Computed values

tetragonal lead hafnium titanium oxide (Pb₂HfTiO₆) (I4mm), (100) biaxial strain, ε = +1% by r2SCAN -> lattice parameter c 8.316 Å, volumetric mass density 9.097 g/cm3, average nearest-neighbor distance 2.061 Å, shortest bond length from Hf to its first coordination sphere 1.943 Å, longest Hf–X distance (X = first-shell neighbor) 2.332 Å, out-of-plane strain ε⊥ for the (100) orientation -0.664 %
Ba3P (P63/mcm), at 4 GPa by r2SCAN -> a-axis lattice constant 6.851 Å, lattice parameter c 7.393 Å, volumetric mass density 4.895 g/cm3, average nearest-neighbor distance 3.054 Å, shortest bond length from Ba to its first coordination sphere 3.054 Å, longest Ba–X distance (X = first-shell neighbor) 3.054 Å
Ta2In3 (P4/m) by PBEsol -> bulk modulus B0 127 GPa
Ba2ZrSnO6 (P4/mmm), -1.2% biaxial strain in the (001) plane by MACE-MPA-0 (machine-learned potential) -> strain-induced change in total energy 4.070 meV/atom, mean in-plane normal stress in the tension-positive convention -3.706 GPa
wurtzite gallium(III) arsenide (P6₃mc) by LDA -> softest optical mode frequency at q = 0 (negative if unstable) 55.03 1/cm
cubic Li₂CuSn intermetallic (F-43m) by PBEsol -> volumetric mass density 5.426 g/cm3, average nearest-neighbor distance 2.691 Å, a-axis lattice constant 6.215 Å, average nearest-neighbor distance at the 8-coordinate Cu site 2.691 Å [lab value: a = 6.279 Å (powder X-ray diffraction)]
GaAl (R-3m) by MACE-MPA-0 (machine-learned potential) -> formation energy per atom 0.02 eV atom⁻¹
orthorhombic Sn₃GeO₈ (Pmmm) by r2SCAN -> average volume per atom 11.5 Å³/atom
orthorhombic SnGeO₄ (Cmmm) by AM05 -> calculated Eg (direct) 0.333 eV
silicon-XII by Stillinger-Weber (force field) (remark: without LO-TO splitting) -> maximum zone-center phonon frequency (no LO-TO splitting) 539 1/cm [lab value: Si (diamond, Fd-3m): highest zone-centre phonon = 15.56 THz, or 519 cm⁻¹ (Raman spectroscopy)]
orthorhombic cesium lead tin iodide (Cs₂PbSnI₆) (Pmc2₁), (001) biaxial strain, ε = +0.75% by LDA (remark: doubtful: the k-points may have missed a band edge, or a crossing of bands) -> harmonic mean of the directional hole effective masses 0.771 m_0
cubic lead germanide (PbGe) (F-43m), keeping the SnGe lattice by PET-OMat-S (machine-learned potential) -> bulk modulus B0 61 GPa